Simulation summary

Calculations on GeTi2O4 in Fd-3m with SevenNet-l3i5 (machine-learned potential) (remark: without LO-TO splitting) yield a highest Γ-point phonon frequency of 404 cm⁻¹.
With DFT (PBE), we obtain for beta-Si$_{3}$N$_{4}$ (+0.5% biaxial strain in the (0001) plane) an a of 7.701 Å, a unit-cell parameter c of 2.920 Å, a ρ of 3.107 g/cm3, a mean nearest-neighbour (NN) spacing of 1.750 Å, a smallest first-neighbour distance of silicon of 1.749 Å and a maximum distance from Si to its first-shell neighbors of 1.754 Å. In the lab, unstrained Si3N4 (β, P63/m) shows a = 7.586, c = 2.902 Å and a density of 3.1 g/cm³ (ceramic, hot-pressed).
With DFT (PBEsol), we obtain for ZnSiP$_{2}$ in P4/mmm (remark: doubtful) a mean carrier speed at the Fermi energy of 9.979 10⁵ m/s.
Calculations on GeSi$_{5}$ in C2/m (-2% uniaxial strain along [010]) with GLLB-SC yield a calculated VBM–CBM gap of 0.7 eV.
With HSE06 hybrid DFT, we obtain for an ultrathin sheet of Bi$_{3}$InSe$_{3}$Te$_{3}$ a calculated VBM–CBM gap of 1.4 eV.
With DFT (PBEsol), we obtain for ordered Mg$_{0.5}$Cd$_{0.5}$Te in P-4m2 (-1.6% uniaxial strain along [001]) (remark: doubtful: the differences between the cells may be largely numerical noise or rounding) a lowest q = 0 optical phonon frequency ν$_{opt}$ (minus sign if imaginary) of 47.83 cm⁻¹.
With DFT (PBE), we obtain for Co$_{2}$Si$_{5}$P$_{7}$ in P2$_{1}$ a magnetic moment per atom of 0.0 μ_B/atom.
With r2SCAN+rVV10, we obtain for ordered Ta$_{0.5}$Nb$_{0.5}$P in Pmm2 (remark: doubtful) a density of states N(E) averaged over approximately E$_{F}$ ± 0.2 eV of 0.087 states/eV per atom.
Calculations on Ru$_{4}$Pt in P-3m1 (-3% biaxial strain in the (0001) plane) with PET-OMat-S (machine-learned potential) yield an average volume per atom of 14 Å³ per atom.
With r2SCAN meta-GGA, we obtain for PbSnTe2 in Pmma (-0.5% biaxial strain in the (001) plane) an energy difference ΔE with respect to the unstrained lattice of 0.340 meV/atom and an average of the two in-plane principal stresses (tension taken as positive) of -0.318 GPa.
With LDA (VWN), we obtain for BiPTe in P3m1 a density of states N(E) averaged over approximately E$_{F}$ ± 0.2 eV of 0.061 states/eV per atom.
With DFT (PBEsol), we obtain for Ga$_{2}$AlP$_{3}$ in I-4m2 (-1.5% biaxial strain in the (001) plane) an average volume per atom of 20 Å³ per atom.
With DFT (PBEsol), we obtain for cubic GeTe in Fm-3m (+1.5% biaxial strain in the (001) plane) an average volume per atom of 27 Å³ per atom. In the lab, unstrained GeTe (Fm-3m) shows a volume of 26.81 Å³/atom (diffraction).
Calculations on Li2CdSnS4 in Pmn21 (+1.2% biaxial strain in the (001) plane) with r2SCAN meta-GGA yield an energy difference ΔE with respect to the unstrained lattice of 1.578 meV/atom and an average of the two in-plane principal stresses (tension taken as positive) of 0.905 GPa.
With DFT (PBE), we obtain for antiperovskite Co$_{3}$InN (+2% uniaxial strain along [111], other dimensions held) a magnetic moment per atom of 0.6 μ_B/atom.
With GLLB-SC, we obtain for T2-MgAl$_{2}$C$_{2}$ in P-3m1 an effective mass of electrons of 0.39 m_0.
Calculations on Ti$_{3}$AlC$_{2}$ in P6$_{3}$/mmc with DFT (PBEsol) yield a ΔE$_{f}$ of -0.8 eV per atom.
Calculations on ordered CdS$_{0.5}$Se$_{0.5}$ in R-3m (-1.6% biaxial strain in the (0001) plane) with DFT (PBE) yield an average volume per atom of 22 Å³ per atom.
With Stillinger-Weber (force field), we obtain for Zn$_{5}$HgTe$_{6}$ in P3m1 (remark: without LO-TO splitting) a highest Γ-point phonon frequency of 276 cm⁻¹.
Calculations on BiSbSe$_{2}$Te in R3m (-1% uniaxial strain along [1-100]) with PET-OMAD-S+D3(BJ) (machine-learned potential) yield an average volume per atom of 27 Å³ per atom.
Calculations on ordered In$_{0.5}$Ga$_{0.5}$P$_{0.5}$As$_{0.5}$ in I2$_{1}$2$_{1}$2$_{1}$ (-1% uniaxial strain along [010]) with DFT (PBEsol) yield an a of 5.768 Å, a unit-cell parameter b of 5.694 Å, a unit-cell parameter c of 11.63 Å, a ρ of 5.053 g/cm3, a mean nearest-neighbour (NN) spacing of 2.441 Å and a smallest first-neighbour distance of gallium of 2.382 Å.
With MEAM (force field), we obtain for MnFeCo$_{2}$ in P4/mmm (remark: without LO-TO splitting) a highest Γ-point phonon frequency of 283 cm⁻¹.
Calculations on ordered K$_{0.5}$Li$_{3.5}$MnO$_{3}$ in C2/m with PBE+U yield an a of 10.44 Å, a unit-cell parameter b of 3.557 Å, a unit-cell parameter c of 10.37 Å and a conventional unit-cell parameter β of 93.30 degrees.
With DFT (PBEsol), we obtain for cubic BaTiO3 in Pm-3m a ΔE$_{f}$ of -3.2 eV per atom. In the lab, BaTiO3 (P4mm) shows a formation enthalpy of -1659.8 kJ/mol (298 K).
With DFT (PBEsol), we obtain for MnRu in Amm2 (on the lattice of MnNi) a density of states N(E) averaged over approximately E$_{F}$ ± 0.4 eV of 0.933 states/eV per atom.
With r2SCAN meta-GGA, we obtain for ordered Sr$_{0.5}$Ca$_{0.5}$SnO$_{3}$ in P4/mmm an average volume per atom of 13 Å³ per atom.
With DFT (PBEsol), we obtain for Al3P2As in P3m1 a ΔE$_{f}$ of -0.5 eV per atom.
With r2SCAN meta-GGA, we obtain for double perovskite Cs$_{2}$CuBiCl$_{6}$ a calculated VBM–CBM gap of 1.2 eV.
With DFT-LDA, we obtain for defect chalcopyrite CdGa$_{2}$Se$_{4}$ in I-4 an average volume per atom of 25 Å³ per atom. Measurements on it find a volume of 25.28 Å³/atom (diffraction).
Calculations on ilmenite ZnSnO$_{3}$ with DFT-LDA (remark: doubtful: it includes the strain energy of another functional's geometry) yield a total-energy difference E − E_R32 of -3.19 meV/atom.
Calculations on ScZn2Se3F in P-6m2 with DFT (PBE) yield an average volume per atom of 18 Å³ per atom.
With DFT (PBE), we obtain for TiO2 in P3221 (+0.8% biaxial strain in the (0001) plane) an a of 5.795 Å, a unit-cell parameter c of 6.250 Å, a ρ of 2.188 g/cm3, a mean nearest-neighbour (NN) spacing of 1.821 Å, a smallest first-neighbour distance of titanium of 1.821 Å and a maximum distance from Ti to its first-shell neighbors of 1.822 Å. As measured, unstrained TiO2 (rutile, P42/mnm) has a density of 4.25 g/cm³ (synthetic).